{"formula": "tetragonal BaCa₄Cd", "sg": "No. 123", "xc": "GGA-PBEsol", "average DOS within approximately ±0.2 eV of the Fermi level [states/eV per atom]": 1.150, "G_H [GPa]": 10.32, "Hill Young's modulus E_H [GPa]": 26.14, "elastic stiffness coefficient c11 [GPa]": 33.65, "elastic stiffness coefficient c12 [GPa]": 8.81, "elastic stiffness coefficient c13 [GPa]": 14.86}
{"formula": "SrAg2Te2", "sg": "P-3m1", "xc": "HISS+SOC", "calculated VBM–CBM gap [eV]": 1.82}
{"formula": "orthorhombic Co₄HfNbSi₄", "sg": "No. 65", "xc": "r²SCAN", "V/N [A^3/atom]": 12.8}
{"formula": "tetragonal In₂Al₂Sb₃As", "sg": "No. 115", "xc": "HSE", "calculated VBM–CBM gap [eV]": 1.01}
{"formula": "orthorhombic ordered Sn₀.₃₇₅Ge₀.₆₂₅", "sg": "No. 25", "xc": "LDA", "remark": "doubtful: it includes the strain energy of another functional's geometry", "enthalpy of formation [eV per atom]": 0.06}
{"formula": "fluorite-type PtSn₂", "xc": "PET-OMAD-S (machine-learned potential)", "G_H [GPa]": 14.31, "Hill Young's modulus E_H [GPa]": 40.82, "elastic stiffness coefficient c11 [GPa]": 122.8, "elastic stiffness coefficient c12 [GPa]": 77.65, "elastic stiffness coefficient c44 [GPa]": 10.46, "ν_VRH": 0.427}
{"formula": "Sc2AgGa3", "sg": "P3m1", "case": "on the lattice of Sc2CuGa3", "xc": "vdW-DF2", "average DOS within approximately ±0.2 eV of the Fermi level [states/eV per atom]": 0.284}
{"formula": "monoclinic CuAgSiSe₃", "sg": "No. 4", "xc": "HSE", "highest Γ-point phonon frequency of the simulation cell [cm-1]": 452.8, "ΔE_mix vs. Cmc21 Cu₂SiSe₃ and Cmc21 Ag₂SiSe₃ [meV per atom]": 3.292}
{"formula": "tetragonal Ti₂Au₄Ni₂B", "sg": "No. 139", "xc": "GGA-PBEsol", "V/N [A^3/atom]": 14.4}
{"formula": "MoSi2-type Au₂Al", "experiment": "Au2Al (γ): formation enthalpy -104.7 kJ/mol", "xc": "r²SCAN", "enthalpy of formation [eV per atom]": -0.32}
{"formula": "tetragonal Pt₂Pd", "sg": "No. 139", "xc": "r²SCAN", "electron-phonon resistivity at 300 K [uOhm cm]": 10.9}
{"formula": "A15 V₃Au", "case": "biaxial ε_∥ = -0.8%, (110) plane", "experiment": "unstrained V3Au (Pm-3m): volume 15.57 Å³/atom (diffraction)", "xc": "PET-MAD-S 1.6 (machine-learned potential)", "V/N [A^3/atom]": 14.1}
{"formula": "orthorhombic La₂Pt₃Si", "sg": "No. 25", "xc": "HSE", "enthalpy of formation [eV per atom]": -1.23}
{"formula": "trigonal Cd₅ZnTe₆", "sg": "No. 156", "xc": "HSE", "calculated min. direct gap [eV]": 1.552}
{"formula": "trigonal silver aluminum diselenide", "sg": "No. 156", "case": "+1.5% strain along [1-100], no Poisson relaxation", "xc": "r²SCAN", "remark": "without LO-TO splitting", "top zone-centre optical mode [cm-1]": 356}
{"formula": "B5N4P", "sg": "I-4", "xc": "PET-MAD-S 1.6+D3(BJ) (machine-learned potential)", "elastic stiffness coefficient c44 [GPa]": 348.3, "ν_VRH": 0.115, "empirical Vickers hardness estimate [GPa]": 45.65, "speed of sound (longitudinal, polycrystalline) [km/s]": 14.37, "isotropic aggregate V_S [km/s]": 9.481, "θ_D from the mean sound velocity [K]": 1618}